orthorhombic Cd2GeSe4 (Aem2, orthorhombic) | rev-vdW-DF2 (remark: doubtful: it includes the strain energy of another functional's geometry) | formation energy per atom -0.4 eV/atom
tetragonal AgScSiSe4 (I-4, tetragonal) | r²SCAN-L | me* 0.85 m_e
tetragonal Pb3Sn2Se5 (I4/mmm, tetragonal), +1% biaxial strain in the (001) plane | vdW-DF | calculated lowest direct band-gap energy E_dir 0.175 eV
monoclinic VTa2Se4 (C2/m, monoclinic) | PET-OMat-S (machine-learned potential) (remark: without LO-TO splitting) | maximum zone-center phonon frequency (no LO-TO splitting) 264 cm⁻¹
tetragonal HgPbTe2 (P-4m2, tetragonal) | vdW-DF-cx | calculated band gap 0.0 eV
tetragonal Au2AlAsSe4 (I-4, tetragonal) | r2SCAN | hole effective mass (harmonic mean over directions) 0.458 m_e
trigonal RbFeGaF6 (P312, trigonal), +3.6% shear strain between [0001] and [1-100] | PBEsol (remark: doubtful: the cells may differ in a second way, such as a distortion that only some of them made, so their differences needn't come from the stated change) | calculated band gap 0.2 eV
tetragonal Sr2Zn3Al5 (P-4m2, tetragonal) | PET-MAD-S 1.6 (machine-learned potential) | cell volume per atom 21 Å³ per atom
9R-barium metasilicate, +1.5% biaxial strain in the (0001) plane, other dimensions held | HSE06+BSE | index of refraction at 589 nm (excitons included) 1.976 [lab value: unstrained BaSiO3 (P212121): refractive index 1.67]
tetragonal Ba2Pb2As2O (I4/mmm, tetragonal), on the lattice of Ba2Ca2As2O | LDA | calculated band gap 0.0 eV
monoclinic RbNaZnO2 (C2/c, monoclinic) | r2SCAN | formation energy per atom -1.5 eV/atom
orthorhombic Mg3MnO4 (Cmmm, orthorhombic) | r2SCAN (remark: not the ground state) | me* 0.35 m_e
monoclinic Pd5Pt4 (C2/m, monoclinic) | PET-OMAD-S (machine-learned potential) (remark: without LO-TO splitting) | maximum zone-center phonon frequency (no LO-TO splitting) 216 cm⁻¹
cubic CaTiIrAl (F-43m, cubic) | N12 | cell volume per atom 17 Å³ per atom
monoclinic MgVI4 (C2/m, monoclinic), spins 120° spiral | rev-vdW-DF2 | mean nearest-neighbour (NN) spacing 2.875 Å
C14H12N2O4 (P-1), +1.6% biaxial strain in the (001) plane, other dimensions held | r²SCAN+D3(BJ) | strain energy 0.772 meV per atom | half-trace of the in-plane stress tensor (compression negative) 0.852 GPa
hexagonal TiC (titanium carbide) (P6_3/mmc, hexagonal), at 4 GPa | PBEsol | cell volume per atom 10 Å³ per atom [lab value: TiC (Fm-3m) at ambient pressure: volume 10.13 Å³/atom (diffraction)]
Ca2MnGeSi2 (Fddd) | PBE | largest local magnetic moment (spin contribution) 3.250 μ_B
tetragonal MgHfPtZn (P4_2/mmc, tetragonal), +3.6% biaxial strain in the (001) plane | HSE06 | cell volume per atom 18 Å³ per atom
monoclinic Bi2Te3O10 (C2/c, monoclinic) | PBEsol | me* 2.89 m_e
tetragonal SrCu2GeS4 (I-42m, tetragonal) | PBEsol | Hill-averaged shear modulus GH 18.77 GPa | Hill Young's modulus EH 51.13 GPa | elastic tensor component C11 119.0 GPa | elastic tensor component C12 80.47 GPa | elastic tensor component C13 57.94 GPa
monoclinic Mg3Y4Co2 (P2/m, monoclinic), +1.5% uniaxial strain along [100] | r2SCAN | longest Y bond length in the first coordination shell 2.892 Å | average transverse strain -0.536 %
orthorhombic Fe2Pd3Ni3 (Pmmm, orthorhombic), -3% biaxial strain in the (001) plane | LDA | cell volume per atom 12 Å³ per atom
trigonal Ga3B3As4Bi2 (P3m1, trigonal), +1.5% uniaxial strain along [11-20] | PBEsol | cell volume per atom 21 Å³ per atom
SrSiNbVO8 (P3) | PBEsol | cell volume per atom 14 Å³ per atom
rhombohedral NiCu2Sn4 (R-3m, rhombohedral) | MACE-MPA-0 (machine-learned potential) | cell volume per atom 20 Å³ per atom
MgInAlSe4 (I-4) | HSE06 | formation energy per atom -1.0 eV/atom
Ta2Nb2VN5 (P-6m2) | r2SCAN | cell volume per atom 10 Å³ per atom
Lu2SSe2 (C2) | HSE06 | cell volume per atom 27 Å³ per atom
NiCdF6 (R-3) | mBJ | hole effective mass (harmonic mean over directions) 4.591 m_e
orthorhombic Zn3Ge (Immm, orthorhombic) | BEEF-vdW (remark: doubtful: it includes the strain energy of another functional's geometry) | formation energy per atom 0.2 eV/atom
chalcopyrite silver aluminum sulfide, at 3 GPa | MACE-MPA-0+D3(BJ) (machine-learned potential) | cell volume per atom 20 Å³ per atom [lab value: AgAlS2 (I-42d) at ambient pressure: volume 20.80 Å³/atom (diffraction)]